{"formula": "ordered In1.5Al0.5NSb", "sg": "Pmm2, #25", "xc": "DFT (PBEsol)", "mean atomic volume [Å³/atom]": 21.9}
{"formula": "W4Nb", "sg": "I4/mmm, #139", "xc": "DFT (PBE)", "mean atomic volume [Å³/atom]": 16.5}
{"formula": "ordered Zn0.5Cd0.5Se0.5Te0.5", "sg": "Pmm2, #25", "xc": "DFT (PBE)", "mean atomic volume [Å³/atom]": 29.6}
{"formula": "Nb2S5", "sg": "I4/mmm", "xc": "vdW-DF-cx", "mean atomic volume [Å³/atom]": 33.8}
{"formula": "Ca2Co5C4", "sg": "Fmmm, #69", "xc": "DFT (PBE)", "mean atomic volume [Å³/atom]": 10.8}
{"formula": "ordered Sn0.5Ge0.5S1.5Se0.5", "sg": "P1, #1", "case": "+1.5% (001) biaxial strain", "xc": "DFT (PBEsol)", "mean atomic volume [Å³/atom]": 26.6}
{"formula": "PtBi4", "sg": "P4/nbm, #125", "xc": "DFT (PBE)", "mean atomic volume [Å³/atom]": 29.0}
{"formula": "B1 lead(II) sulfide", "xc": "PET-OMat-S (machine-learned potential)", "mean atomic volume [Å³/atom]": 27.0, "measured": "volume = 26.06 Å³/atom (250 K, diffraction)"}
{"formula": "Bi2P2S3", "sg": "R-3m, #166", "xc": "RPBE", "mean atomic volume [Å³/atom]": 24.5}
{"formula": "Ga2AsSb", "sg": "P-4m2", "case": "at 1 GPa", "xc": "DFT (PBE)", "mean atomic volume [Å³/atom]": 21.5}
{"formula": "HfVRe", "sg": "Imma, #74", "case": "uniaxially strained by +2% along [100]", "xc": "PET-MAD-S 1.6 (machine-learned potential)", "mean atomic volume [Å³/atom]": 16.6}
{"formula": "SnS2", "sg": "Pa-3", "xc": "PET-OMat-S+D3(BJ) (machine-learned potential)", "mean atomic volume [Å³/atom]": 21.0}
{"formula": "HfN (hafnium mononitride)", "sg": "P63/mmc, #194", "case": "initially NiAs-type", "xc": "PET-OMAD-S (machine-learned potential)", "mean atomic volume [Å³/atom]": 11.8, "measured": "HfN (Fm-3m): volume = 11.53 Å³/atom (diffraction)"}
{"formula": "FeF2", "sg": "P42/mnm", "xc": "DFT (PBEsol)", "mean atomic volume [Å³/atom]": 11.8, "measured": "volume = 12.17 Å³/atom (diffraction)"}
{"formula": "W2S3Se", "sg": "P3m1", "case": "-0.5% biaxial strain in the (0001) plane", "xc": "PBE+D3(BJ)", "mean atomic volume [Å³/atom]": 17.8}
{"formula": "CsAu3O2", "sg": "P-3m1, #164", "xc": "DFT (PBE)", "mean atomic volume [Å³/atom]": 28.9}
{"formula": "Li5CrNi4O10", "sg": "R-3m", "xc": "PBE+U", "mean atomic volume [Å³/atom]": 8.8}
{"formula": "InGaAlAs3", "sg": "P3m1, #156", "xc": "DFT (PBEsol)", "mean atomic volume [Å³/atom]": 24.5}
{"formula": "B2 TiRu", "xc": "DFT (PBEsol)", "mean atomic volume [Å³/atom]": 14.1, "measured": "volume = 14.47 Å³/atom (diffraction)"}
{"formula": "Y2CoGe2O8", "sg": "P1, #1", "xc": "PBE+U", "mean atomic volume [Å³/atom]": 12.2}
{"formula": "ordered Si0.5Ge0.5", "sg": "P3m1, #156", "case": "at 4 GPa", "xc": "DFT (PBE)", "mean atomic volume [Å³/atom]": 21.1}
{"formula": "ordered HfS0.5Se1.5", "sg": "P3m1, #156", "xc": "optB88-vdW", "mean atomic volume [Å³/atom]": 24.8}
{"formula": "InGaAl4N6", "sg": "Cm", "xc": "MACE-MPA-0 (machine-learned potential)", "mean atomic volume [Å³/atom]": 11.6}
{"formula": "ordered Mg0.25Zn0.25Cd0.5O", "sg": "Cmc21, #36", "case": "-2.4% (010) biaxial strain", "xc": "r2SCAN meta-GGA", "mean atomic volume [Å³/atom]": 13.7}